Calculated properties

* monoclinic Pb<sub>4</sub>SnS<sub>5</sub> [C2/m, monoclinic], neutral native sulfur interstitial, 30-atom supercell, elemental reference states: PET-OMAD-S (machine-learned potential) (remark: doubtful: it includes the strain energy of another functional's geometry) energy of formation 1.21 eV
* rhombohedral La<sub>2</sub>Y<sub>3</sub> [R-3m, rhombohedral]: vdW-DF2 lowest zone-centre optic mode frequency (negative when imaginary) 35.29 cm^-1
* Mo3Al2C [P4132]: PBEsol V/N 13.2 Å³/atom
* monoclinic Hg<sub>6</sub>Cd<sub>2</sub>Se<sub>3</sub>STe<sub>4</sub> [Pm, monoclinic]: PET-OMat-S (machine-learned potential) ΔE<sub>f</sub> -0.25 eV per atom
* orthorhombic potassium manganate(VII) (KMnO4) [Pnma], (0 0 1)-oriented surface, film thickness 7.4 Å: PBEsol CBM depth below vacuum 5.53 eV
* Cs<sub>3</sub>HSe<sub>2</sub>O<sub>8</sub> phase III: OFR2 theoretical bandgap 3.93 eV
* CdZn2S3 [P63mc], Al substituting for Zn (site 2 of 2), 1 in 16: vdW-DF2 (remark: doubtful) net μ<sub>spin</sub> per cell 0.004 Bohr magnetons, highest spin moment of any atom 0.000 Bohr magnetons
* MgHg3Se4 [I-42m], Ga substituting for Hg (site 1 of 2), 1 in 12: r2SCAN energy of substitution -0.37 eV
* (11-20)-oriented rhombohedral KAcSeTe surface [R3m, rhombohedral], 9.3 Å thick film: PBEsol theoretical minimum direct band gap 2.075 eV
* monoclinic In<sub>2</sub>AlP<sub>3</sub> [Pm, monoclinic], neutral phosphorus-site vacancy (site 6 of 6), 24-atom supercell, elemental reference states: MACE-MPA-0 (machine-learned potential) energy of formation 2.48 eV
* cubic Mo<sub>3</sub>Cr [Pm-3n, cubic], neutral chromium-site vacancy, 32 atoms per supercell: r2SCAN electronic density of states near the Fermi level (within about 0.4 eV) 0.746 states/eV per atom
* NiAg3Cu2Al8 [Pm]: mBEEF (remark: doubtful: it includes the strain energy of another functional's geometry) mixing enthalpy with respect to R3m Ag<sub>2</sub>CuAl<sub>4</sub> and R3m Ni<sub>2</sub>CuAl<sub>4</sub> 13.39 meV atom⁻¹
* monoclinic Sr<sub>2</sub>GeO<sub>4</sub> [P2<sub>1</sub>/c, monoclinic], silicon incorporated on the germanium sublattice, 1 out of 4: LC-ωPBE theoretical width of the largest electronic gap close to E<sub>F</sub> 11.29 eV, theoretical gap between the highest occupied and lowest unoccupied levels 11.29 eV
* cubic HfTiF<sub>6</sub> [Fm-3m, cubic], chlorine incorporated on the fluorine sublattice, 1 out of 24: PBEsol+DMFT max. long-lived d moment (PM state) 1.973 Bohr magnetons, largest instantaneous d-electron local moment 2.014 Bohr magnetons
* (010)-oriented monoclinic Mg<sub>3</sub>S<sub>2</sub>Se surface [Cc, monoclinic], 12.2 Å thick film: PET-MAD-S 1.6+D3(BJ) (machine-learned potential) surface formation energy 0.74 J m-2
* α-Nb<sub>2</sub>C [Pnma, orthorhombic], vanadium incorporated on the niobium sublattice (site 2 of 2), 1 out of 16: HSE06 electronic density of states near the Fermi level (within about 0.4 eV) 0.236 states/eV per atom
* (010)-oriented monoclinic Ca<sub>2</sub>Cu<sub>2</sub>Ga surface [C2/c, monoclinic], 11.1 Å thick film: r2SCAN+D4 work function φ 3.13 eV
* Hf2Zr2Nb3N7 [C2/m]: HSE06 electronic density of states near the Fermi level (within about 0.4 eV) 0.295 states/eV per atom
* ZrRu [Cmcm]: r2SCAN ΔE<sub>f</sub> -0.58 eV per atom [expt.: ZrRu (Pm-3m): formation enthalpy = -137 kJ/mol (calorimetry)]
* MgZnO2 [Cmmm], N substituting for O (site 3 of 4), 1 in 12: r2SCAN energy of substitution 5.06 eV
* TaNb<sub>2</sub>, slab model of the (001) surface, thickness ≈ 10 Å: PBEsol work function φ 3.74 eV
* (010)-oriented monoclinic BaSi<sub>2</sub> surface [C2/m, monoclinic], 8.3 Å thick film: PBEsol work function φ 3.47 eV
* tetragonal Hf<sub>3</sub>Si<sub>2</sub> [P4/mbm, tetragonal], lead incorporated on the silicon sublattice, 1 out of 12: MACE-MPA-0 (machine-learned potential) energy of substitution 2.82 eV
* (100)-oriented tetragonal FeCoNi<sub>3</sub> surface [I4mm, tetragonal], 7.4 Å thick film: PBEsol surface formation energy 2.81 J m-2